crystal & space group & system & theory & remark & result & expt. \\
\hline
Al$_2$InN$_3$ & #36 & +1.5% strain along [001], no Poisson relaxation & PET-OMat-S (machine-learned potential) & - & energy relative to the unstrained cell 2.274 meV/atom; uniaxial stress, positive in tension 3.959 GPa & - \\
TaInS2 & P-6m2 & - & TPSS & - & density of states within about 0.2 eV of the Fermi level 0.370 states/eV per atom; mean Fermi velocity 4.974 10⁵ m/s & - \\
AlB$_3$N$_4$ & #44 & external pressure of 3 GPa & PBE+D3(BJ) & - & calculated smallest direct gap 2.583 eV & - \\
anatase O$_2$Ti & #141 & +3% shear deformation between [100] and [001] & DFT-PBEsol & doubtful: differences from other cells or methods may come from unequal k-meshes, smearings or other settings & static permittivity 48.3 & unstrained O2Ti (anatase, I41/amd): static permittivity = 31 (average over directions) \\
Hf$_2$N$_3$Ti & #12 & uniaxial strain ε = +1.2% along [001] & PET-OMAD-S (machine-learned potential) & - & energy relative to the unstrained cell 1.722 meV/atom; uniaxial stress, positive in tension 4.199 GPa & - \\
Ni$_3$W$_4$ & #42 & - & DFT-PBE & - & density of states within about 0.2 eV of the Fermi level 0.842 states/eV per atom & - \\
Zn2STe & R3m & - & DFT-PBEsol & without LO-TO splitting & top optical phonon 298 cm-1 & - \\
Au$_3$PdSn$_4$ & #10 & - & DFT-PBE & - & density of states within about 0.2 eV of the Fermi level 0.343 states/eV per atom & - \\
rutile O$_2$Sn & #136 & - & PET-OMat-S+D3(BJ) (machine-learned potential) & - & volume 12.4 Å³/atom & volume = 11.92 Å³/atom (diffraction) \\
YAlN2 & P-3m1 & - & PET-OMat-S (machine-learned potential) & - & elastic constant C44 113.1 GPa; Poisson's ratio (Hill average) 0.270; longitudinal speed of sound in a polycrystal 7.697 km/s; transverse speed of sound in a polycrystal 4.321 km/s; elastic Debye temperature 633.1 K & - \\
ClHg$_2$I & #107 & - & SevenNet-0+D3(BJ) (machine-learned potential) & - & lowest optical phonon at the zone centre (negative if imaginary) 11.69 cm⁻¹ & - \\
BiSbTe$_3$ & - & 2D sheet, both in-plane lattice constants changed by -1.5% & DFT-PBEsol & - & ionization energy 5.00 eV & - \\
Ba$_2$BiMn$_2$Sb$_3$ & #71 & biaxially strained by -1.5% in the (001) plane & PET-OMat-S (machine-learned potential) & - & energy relative to the unstrained cell 2.209 meV/atom; mean in-plane stress, positive in tension -0.705 GPa & - \\
Ga$_2$Ru$_2$Th & #139 & - & DFT-r2SCAN & - & density 10.45 g/cm³; mean distance to the nearest neighbour 2.610 Å; lattice constant a 4.443 Å; lattice constant c 9.233 Å; mean distance from the Ga site to its 5 nearest neighbours 2.468 Å & - \\
BrTl & - & 2D sheet, both in-plane lattice constants changed by +0.8% & revPBE & - & calculated band gap 3.17 eV & - \\
MnSi2 & I4/mcm & - & DFT-r2SCAN & - & energy of formation -0.04 eV/atom & - \\